Simulation summary

PBEsol predicts that ordered Ge0.7Sn0.3 in Imm2, #44 has an atomic volume of 26.3 Å³/atom.
rVV10 gives Zn3CaMgTe5 in Imm2, #44 an atomic volume of 33.4 Å³/atom.
SCAN+rVV10 gives Sr2As in I4/mmm, #139 an atomic volume of 32.4 Å³/atom.
PBEsol predicts that ScHfMo4 in F-43m (at 5 GPa) has an atomic volume of 17.1 Å³/atom.
PBEsol predicts that Ag5Pd in Cmmm, #65 (biaxially strained by +0.8% in the (100) plane) has an atomic volume of 16.3 Å³/atom.
mBEEF gives Ni2TaP2 in P-3m1, #164 an atomic volume of 13.2 Å³/atom.
r²SCAN gives ε-SnCu3 in Pmmn, #59 (biaxially strained by -3.6% in the (010) plane) an atomic volume of 13.7 Å³/atom. Experimentally, unstrained SnCu3 (Pmmn) has a volume of 14.05 Å³/atom (diffraction).
r²SCAN gives In3Al2NAs4 in R3m an atomic volume of 23.3 Å³/atom.
PBEsol gives Ta2AsPO10 in P-4m2, #115 an atomic volume of 12.3 Å³/atom.
PET-MAD-S 1.6 (machine-learned potential) predicts that NbIrZn in P-6m2 has an atomic volume of 15.2 Å³/atom.
EAM (force field) gives Au4Ag in C2/m an atomic volume of 16.9 Å³/atom.
AM05 gives Ti6ZnAs2 in P-62m an atomic volume of 15.6 Å³/atom.
PBEsol gives BiAlO2 in C2/m, #12 an atomic volume of 13.6 Å³/atom.
WC predicts that ZrTiMo in P3m1 has an atomic volume of 17.5 Å³/atom.
PBEsol predicts that Mg4SSe2Te in P-4m2 has an atomic volume of 26.8 Å³/atom.
PET-MAD-S 1.6+D3(BJ) (machine-learned potential) gives cubic BaZrO3 in Pm-3m (+1% uniaxial strain along [001]) an atomic volume of 14.8 Å³/atom. In the lab, unstrained BaZrO3 (Pm-3m) shows a volume of 14.73 Å³/atom (diffraction).
r²SCAN gives ZnPt2ScLa in I-4m2, #119 (biaxially strained by +1.5% in the (001) plane) an atomic volume of 21.1 Å³/atom.
MACE-MPA-0 (machine-learned potential) gives antifluorite potassium sulphide an atomic volume of 34.9 Å³/atom. In the lab, K2S (Fm-3m) shows a volume of 33.65 Å³/atom (diffraction).
MACE-MPA-0 (machine-learned potential) gives ordered Si0.5Ge0.5O2 in P1, #1 (biaxially strained by -0.5% in the (100) plane) an atomic volume of 13.9 Å³/atom.
r²SCAN predicts that Ru3Co3Ta2 in Fmmm, #69 has an atomic volume of 13.2 Å³/atom.
PBEsol gives Ba2CuNiO4 in C2/m an atomic volume of 15.5 Å³/atom.
BEEF-vdW predicts that Cd2SnGeAs4 in I-4 has an atomic volume of 28.5 Å³/atom.
PBEsol predicts that HgCd3SSe3 in Pm, #6 has an atomic volume of 27.4 Å³/atom.
r²SCAN gives Bi2ZrHfS2 in Imm2, #44 an atomic volume of 23.7 Å³/atom.
HSE06 gives ordered AlP0.5As0.5 in P3m1, #156 (biaxially strained by +2.4% in the (0001) plane) an atomic volume of 22.4 Å³/atom.
r2SCAN+rVV10+SOC gives Pb5Sn3Rh4 in P-43m, #215 (under uniaxial strain of +1.2% in the [110] direction) an atomic volume of 22.7 Å³/atom.
r2SCAN+D4 predicts that Zn2Si in Fm-3m (+2% biaxial strain in the (001) plane) has an atomic volume of 16.6 Å³/atom.
HSE06 predicts that Sn2WNb3 in Amm2, #38 has an atomic volume of 18.4 Å³/atom.
HSE06 gives ordered Hg0.25Zn0.75S in P-43m, #215 an atomic volume of 21.3 Å³/atom.
HSE06 gives Sn2CaSrTeS3 in Pm, #6 an atomic volume of 28.8 Å³/atom.
PET-MAD-S 1.6 (machine-learned potential) gives HfSiC2 in P63mc (at 7.5 GPa) an atomic volume of 12.6 Å³/atom.
SevenNet-l3i5 (machine-learned potential) gives Ca2MgTe3 in Immm an atomic volume of 30.8 Å³/atom.